Crystal & Space group & System & Theory & Volume [Å³/atom] & observed \\
\hline
D019 trititanium aluminide & - & - & LDA & 15.6 & volume 16.72 Å³/atom (300 K, diffraction) \\
BiNbO4 & I-4m2 & at 20 GPa & SevenNet-l3i5 (machine-learned potential) & 14.5 & BiNbO4 (P-1) at ambient pressure: volume 13.55 Å³/atom (diffraction) \\
orthorhombic BaHfTi$_2$O$_7$ & Imma & at 4 GPa & r2SCAN+rVV10 & 12.0 & - \\
alpha-sodium metaaluminate & - & +1% uniaxial strain along [1-100] & GGA-PBE & 9.8 & - \\
CSi3O8 & Fmm2 & - & GGA-PBE & 15.7 & - \\
BaSnO2S & P4/mmm & at 3 GPa & GGA-PBE & 18.5 & - \\
alpha-Zn3P2 & P42/nmc & - & PET-OMat-S (machine-learned potential) & 18.8 & volume 18.59 Å³/atom (diffraction) \\
triclinic Zr$_7$As$_4$O$_8$ & P$\bar{1}$ & - & r²SCAN & 16.8 & - \\
orthorhombic ZnSe$_2$O$_5$ (zinc diselenite) & Pbcn & - & r²SCAN & 13.4 & - \\
monoclinic SnGeSi$_2$O$_8$ & C2 & -1% biaxial strain in the (010) plane & MACE-MPA-0 (machine-learned potential) & 16.5 & - \\
hexagonal SrAgAs & P6$_3$/mmc & -1.2% uniaxial strain along [1-100] & LDA & 23.1 & unstrained SrAgAs (P63/mmc): volume 24.55 Å³/atom (diffraction) \\
orthorhombic HfSi$_2$O$_6$ & C222 & +2% uniaxial strain along [010] & MACE-MPA-0+D3(BJ) (machine-learned potential) & 17.0 & - \\
rhombohedral MgCdSn$_2$O$_6$ & R3 & at 10 GPa & GGA-PBEsol & 11.4 & - \\
tetragonal Sr$_2$ZrTiO$_6$ & I4/m & +3% biaxial strain in the (110) plane & rigid-ion Morse (force field) & 13.6 & - \\
ZnIn2Te4 & I-4 & -0.5% biaxial strain in the (001) plane & PET-OMAD-S (machine-learned potential) & 32.5 & - \\
PbGe2C3 & P3m1 & - & PET-OMat-S (machine-learned potential) & 14.3 & - \\